DFT results

When skippenite (Bi2Se2Te) in R-3m is calculated with GFN1-xTB (tight binding), the volume per atom is 27 Å³ per atom. As measured, it has a volume of 29.43 Å³/atom (diffraction). We ran r2SCAN+D3(BJ) on Sn<sub>3</sub>CdO<sub>4</sub> in Amm2, #38 (+2% biaxial strain in the (001) plane) and found that its volume per atom is 17 Å³ per atom. We ran PET-OMat-S (machine-learned potential) on Cs<sub>6</sub>H<sub>4</sub>IBr in C2/m, #12 and found that its volume per atom is 41 Å³ per atom. When Tl<sub>4</sub>CdP<sub>4</sub>S in R3m, #160 is calculated with r2SCAN+SOC, the volume per atom is 27 Å³ per atom. We ran N12 on In2AlP2As in P3m1 (-0.5% biaxial strain in the (0001) plane) and found that its volume per atom is 24 Å³ per atom. When HfGeO<sub>4</sub> in C2/m, #12 is calculated with r2SCAN, the volume per atom is 13 Å³ per atom. Experimentally, HfGeO4 (I41/a) has a volume of 10.34 Å³/atom (diffraction). We ran r2SCAN on ZnCd<sub>2</sub>Sn<sub>2</sub>Te<sub>5</sub> in R3m, #160 and found that its volume per atom is 38 Å³ per atom. When ordered Hg<sub>0.5</sub>Zn<sub>0.5</sub>S in Pna2<sub>1</sub>, #33 (+1% biaxial strain in the (001) plane) is calculated with PET-MAD-S 1.6 (machine-learned potential), the volume per atom is 23 Å³ per atom. When Ga<sub>5</sub>IrTa<sub>3</sub> in P-62m, #189 is calculated with r2SCAN, the volume per atom is 16 Å³ per atom. We ran r2SCAN+rVV10 on MgZn3Zr4Rh4 in I4mm and found that its volume per atom is 16 Å³ per atom. When Ru<sub>2</sub>SrO<sub>6</sub> in P-31m, #162 (-1.5% biaxial strain in the (0001) plane) is calculated with LDA, the volume per atom is 13 Å³ per atom. We ran SevenNet-l3i5 (machine-learned potential) on PbO2 in I41/amd and found that its volume per atom is 17 Å³ per atom. When PbO2 (P42/mnm) is measured, the volume is 13.88 Å³/atom (diffraction). We ran r2SCAN-L on CdCaSi in Cmcm, #63 and found that its volume per atom is 23 Å³ per atom. When Li2RbPS4 in I-42m is calculated with PBEsol, the volume per atom is 22 Å³ per atom. When Sn<sub>2</sub>InAu<sub>2</sub>Sb in P-4m2, #115 is calculated with HSE06, the volume per atom is 25 Å³ per atom. When ZnCo<sub>4</sub> in I4/m, #87 (at 12 GPa) is calculated with PET-OMat-S (machine-learned potential), the volume per atom is 11 Å³ per atom. When IrGe<sub>2</sub> in Pnnm, #58 is calculated with r2SCAN+rVV10, the volume per atom is 17 Å³ per atom. When SnZnAg<sub>2</sub>S<sub>4</sub> in I-4, #82 is calculated with LDA, the volume per atom is 22 Å³ per atom. When ordered SrBr<sub>1.75</sub>Cl<sub>0.25</sub> in Pm, #6 is calculated with r2SCAN, the volume per atom is 35 Å³ per atom. When NiV<sub>5</sub> in P2/m, #10 is calculated with HISS, the volume per atom is 12 Å³ per atom. We ran HSE06+D3 on LiTlO in R-3m and found that its volume per atom is 15 Å³ per atom. When Al<sub>2</sub>Te<sub>3</sub> in Cc, #9 is calculated with PET-OMat-S (machine-learned potential), the volume per atom is 33 Å³ per atom. We ran r2SCAN on GaAl<sub>3</sub>N<sub>2</sub>AsSb in Pmm2, #25 and found that its volume per atom is 18 Å³ per atom. When LaScNiCu in Amm2 is calculated with PET-OMat-S (machine-learned potential), the volume per atom is 21 Å³ per atom.